Calculated properties

compound; space group; case; observed; theory; remark; result
La6MoO12; R-3; +1.5% biaxial strain in the (10-10) plane; -; HSE; -; calculated band-gap energy 3.75 eV
tetragonal LaLuNb2O8; I-4; -; -; r²SCAN; -; maximum phonon frequency at Γ (simulation cell) 804.2 cm^-1
RuPt4; I4/m; -; -; BLYP; -; density of states within about 0.2 eV of the Fermi energy 1.385 states/eV per atom
1T-SnSe2; -; -; volume = 25.64 Å³/atom (diffraction); r²SCAN+D3(BJ); -; volume per atom 26.3 A^3/atom
AgPbIrH6; P3m1; -; -; GGA-PBEsol; -; stiffness matrix element C44 -0.18 GPa
monoclinic Hg3SSeTe; Cm; -; -; LDA; -; "Voigt–Reuss–Hill shear modulus 14.93 GPa; aggregate Young's modulus Y (VRH) 41.09 GPa; ν (Hill average) 0.376; longitudinal acoustic velocity (polycrystalline average) 3.048 km/s; isotropic aggregate VS 1.358 km/s; θD from elastic constants 148.9 K"
Mg3Zn3Y4Mn2; I4/mmm; -; -; GGA-PBEsol; -; "ρ_calc 4.894 g/cc; ⟨dNN⟩ 2.920 Å; length of lattice vector a 4.849 Å; unit cell dimension c 21.20 Å; mean bond length at the Mg site for 12-fold coordination 3.112 Å; mean bond length at the Zn site for 12-fold coordination 3.109 Å"
rhombohedral YCl; R-3m; -; -; PET-OMAD-S (machine-learned potential); -; wavenumber of the lowest-lying optical phonon at the Brillouin zone centre (negative if imaginary) 49.54 cm^-1
cubic NbPt3; Pm-3m; +1% biaxial strain in the (001) plane; unstrained NbPt3 (P21/m): volume = 15.35 Å³/atom (diffraction); r²SCAN; -; volume per atom 15.8 A^3/atom
trigonal TiPtS2Se2; P-3m1; at 6 GPa; -; BEEF-vdW; -; volume per atom 18.9 A^3/atom
beta-HfMo2O8; -; +2% biaxial strain in the (001) plane, other dimensions held; -; r²SCAN; without LO-TO splitting; highest Γ-point phonon frequency 1024 cm^-1
trigonal TiV2CN2; P3m1; -; -; GGA-PBEsol; -; wavenumber of the lowest-lying optical phonon at the Brillouin zone centre (negative if imaginary) 188.5 cm^-1